Simulation summary

Q: What does DFT (PBEsol) give for NiCdTi2O6 in No. 146 (remark: doubtful)?
A: The conduction-band effective mass is 4.69 m0.

Task: estimate the DFT (LDA) result for TiMoCN in No. 156 (biaxially strained by -1.2% in the (10-10) plane).
Answer: mean density of states in a window of roughly ±0.2 eV centred on E_F 0.353 states/eV per atom

Q: What does PBE+U give for Co2Nb2O7 in C2/c?
A: The highest spin moment of any atom is 2.680 Bohr magnetons.

Task: estimate the DFT (LDA) result for AgAlO2 in No. 156.
Answer: wavenumber of the lowest-lying optical phonon at the Brillouin zone centre (negative if imaginary) 38.63 cm-1

Task: estimate the DFT (PBE) result for NbPtSSe3 in P3m1 (remark: doubtful: it includes the strain energy of another functional's geometry).
Answer: formation energy from the elements -0.61 eV atom⁻¹

When Ni (Fm-3m) is measured, the volume is 10.94 Å³/atom (293 K, diffraction).
Task: estimate the AM05 result for Ni in No. 139.
Answer: mean atomic volume 10.4 Å³ per atom

Q: What does MACE-MPA-0 (machine-learned potential) give for NiNaF3 in Pm-3m (on the lattice of NiHgF3)?
A: The bulk modulus is 59 GPa.

Task: estimate the DFT (r2SCAN) result for RbCuSe in F-43m.
Answer: calculated density 4.333 g/cm³, ⟨d_NN⟩ 3.050 Å, length of lattice vector a 7.044 Å and mean Cu-site bond distance (CN = 4) 3.050 Å

Task: estimate the LDA+U result for TiSn2GeO8 in No. 35.
Answer: conduction-band effective mass 0.30 m0

Task: estimate the PBE+D3(BJ) result for ordered W0.5Mo0.5Se2 in No. 59.
Answer: length of lattice vector a 3.279 Å, lattice parameter b 12.76 Å, c 5.680 Å, calculated density 8.326 g/cm³, ⟨d_NN⟩ 2.529 Å and minimum first-shell coordination distance d_min of Mo 2.528 Å

Task: estimate the optB88-vdW result for TiMo in No. 65.
Answer: mean atomic volume 15.8 Å³ per atom

Task: estimate the MACE-MPA-0 (machine-learned potential) result for InGa6P2Sb5 in No. 160.
Answer: formation energy from the elements -0.16 eV atom⁻¹

Q: What does optB86b-vdW give for RhSe2 in No. 194 (remark: doubtful: it includes the strain energy of another functional's geometry)?
A: The formation energy from the elements is -0.15 eV atom⁻¹.

Task: estimate the DFT (LDA) result for In5AlP4As2 in No. 156.
Answer: hole effective mass (harmonic mean over directions) 0.112 m0

Experiment gives HfO2 (monoclinic, P21/c) a formation enthalpy of -1144.7 kJ/mol, or -3.9547 eV/atom (298 K).
Q: What does SCAN give for rutile HfO2 in No. 136?
A: The formation energy from the elements is -3.88 eV atom⁻¹.

Task: estimate the DFT (PBEsol) result for TiPdSi2 in Pmc21.
Answer: mean atomic volume 14.5 Å³ per atom

Q: What does PET-OMat-S (machine-learned potential) give for Hf4C3N in R-3m (-1.2% biaxial strain in the (11-20) plane)?
A: The strain energy E_s is 5.934 meV per atom and the average of the two in-plane principal stresses (tension taken as positive) is -6.562 GPa.

When AgGaTe2 (I-42d) is measured, the volume is 29.51 Å³/atom (diffraction).
Q: What does MACE-MPA-0 (machine-learned potential) give for AgGaTe2 in No. 122?
A: The mean atomic volume is 31.8 Å³ per atom.

When unstrained ZnS (P63mc) is measured, the volume is 19.81 Å³/atom (diffraction).
Task: estimate the DFT (PBEsol) result for wurtzite ZnS in No. 186 (uniaxial strain ε = +2.4% along [11-20]).
Answer: mean atomic volume 19.4 Å³ per atom

Q: What does DFT (r2SCAN) give for Zr7N4O8 in No. 2?
A: The mean atomic volume is 12.3 Å³ per atom.

Task: estimate the EAM (force field) result for α-Ti (-2.4% (0001) biaxial strain, out-of-plane dimension fixed).
Answer: wavenumber of the lowest-lying optical phonon at the Brillouin zone centre (negative if imaginary) 119.5 cm-1

Task: estimate the GFN1-xTB (tight binding) result for ordered In0.125Ga0.75Sc0.125N in No. 111.
Answer: mean atomic volume 12.8 Å³ per atom

Q: What does PBE+D3 give for PbZn3Se2Te2 in No. 8 (biaxially strained by +2.4% in the (010) plane)?
A: The strain energy E_s is 6.038 meV per atom and the average of the two in-plane principal stresses (tension taken as positive) is 1.367 GPa.

Q: What does DFT (r2SCAN) give for ordered Ba0.5Ca0.5TiO3 in No. 38?
A: The length of lattice vector a is 7.819 Å, the lattice parameter b is 5.578 Å, the c is 5.617 Å, the calculated density is 5.004 g/cm³ and the ⟨d_NN⟩ is 2.039 Å.